When indium tantalum chloride (InTaCl8) [P2, No. 3] (-0.75% biaxial strain in the (010) plane) is calculated with LDA, the theoretical smallest direct gap is 2.451 eV.

We ran r²SCAN+rVV10 on ordered W0.25Mo0.75O3 [Pm, No. 6] (+1.2% biaxial strain in the (001) plane) and found that its theoretical smallest direct gap is 2.780 eV.

When HfTiSi2O8 [I-4m2] is calculated with PBE, the theoretical smallest direct gap is 2.624 eV.

We ran PBE on beta-NaS [P63/mmc] (+0.5% biaxial strain in the (0001) plane) and found that its theoretical smallest direct gap is 1.219 eV.

We ran HSE06@PBE on AlBPSb [R3m] and found that its theoretical smallest direct gap is 2.113 eV.

When a 2D sheet of zirconium sulfide (ZrS2) is calculated with HSE06, the theoretical smallest direct gap is 2.622 eV.

When ordered Ge0.5Si0.5O2 [P-6m2, No. 187] is calculated with PBE, the theoretical smallest direct gap is 4.308 eV.

We ran HSE06@PBE on strontium zirconium tin oxide (Sr3ZrSn2O9) [Pmm2, No. 25] and found that its theoretical smallest direct gap is 4.033 eV.

We ran PBE on a 2D sheet of tungsten selenide (WSe2) (on the lattice of WS2) and found that its theoretical smallest direct gap is 2.131 eV.

When ordered Cd0.75Zn0.25S0.25Se0.75 [Cm, No. 8] is calculated with HSE06@PBE, the theoretical smallest direct gap is 1.550 eV.

When GaBN2 [Pmm2, No. 25] is calculated with PBE0@PBE, the theoretical smallest direct gap is 4.449 eV.

When ZnGeN2 [Pna21, No. 33] (on the lattice of ZnSiN2) is calculated with HSE06@PBE, the theoretical smallest direct gap is 3.758 eV. Measurements on unstrained ZnGeN2 (Pna21) find a band gap of 3.2 eV (powder, diffuse reflectance at room temperature).